TiAg4Te4 (I-42m); HSE06; calculated widest gap in the density of states around E_F: 1.580 eV; calculated energy gap between occupied and unoccupied states: 1.580 eV
Cu2CoZr (I4/mmm); r2SCAN; cell parameter a: 3.598 angstrom; unit-cell edge length c: 8.305 angstrom
CsPH (P1), Ba dopant on a Cs site (Ba_Cs) (10-fold site), substituted fraction x = 1/12; SG4; energy of substitution: 0.08 eV
Mg2Cd3S5 (I-4m2); HSE06; calculated E_g: 2.90 eV
FeB (Cmcm), Au dopant on a Fe site (Au_Fe), substituted fraction x = 1/12; PBEsol (remark: doubtful: it relaxed to a cell whose proportions differ from the given one's by over 8%); electronic density of states near the Fermi level (within about 0.4 eV): 0.761 states/eV per atom; near-E_F spin polarization: -45.73 %; net spin magnetisation per cell: 8.963 Bohr magnetons; largest local magnetic moment (spin contribution): 1.164 Bohr magnetons
YMn2Ga4 (I4/mmm), (101) surface, 4.0 Å film; PBEsol; E_vac − E_F: 4.64 eV
Ca5Ge3 (I4/mcm), Si dopant on a Ge site (Si_Ge) (8-fold site), substituted fraction x = 1/12; MS-PBEl; electronic density of states near the Fermi level (within about 0.4 eV): 0.491 states/eV per atom
AlAgTe2 (P-4m2); PBEsol; volume per atom: 29.9 A^3/atom; vs lab value: AlAgTe2 (I-42d): volume = 29.31 Å³/atom (diffraction)
Cu3Ru4O12 (Im-3), Sn dopant on a Ru site (Sn_Ru), 12.5% Sn doping; r2SCAN; electronic density of states near the Fermi level (within about 0.4 eV): 0.597 states/eV per atom
CuRh3Ti2, film with its surfaces parallel to the (10-10) planes, around 7 Å thick, {211} surface in the parent cubic setting, substitutional Ag on the outermost Cu sites; r2SCAN; calculated E_g: 0.00 eV
Hf4SeSTe6 (P3m1); MACE-MPA-0+D3(BJ) (machine-learned potential); shear modulus (VRH average): 21.87 GPa; VRH-averaged elastic modulus E: 51.95 GPa; maximum zone-centre vibrational frequency of the computational cell: 246.7 cm⁻¹; alloy formation enthalpy from the P-3m1 parent compounds Hf2SeTe3 and Hf2STe3: -2.770 meV/atom; Voigt-Reuss-Hill Poisson ratio ν_VRH: 0.188
CuSO4, neutral Cu vacancy (V_Cu) in a sheet, 24-site supercell; TM; net spin magnetisation per cell: 1 Bohr magnetons; largest local magnetic moment (spin contribution): 0.607 Bohr magnetons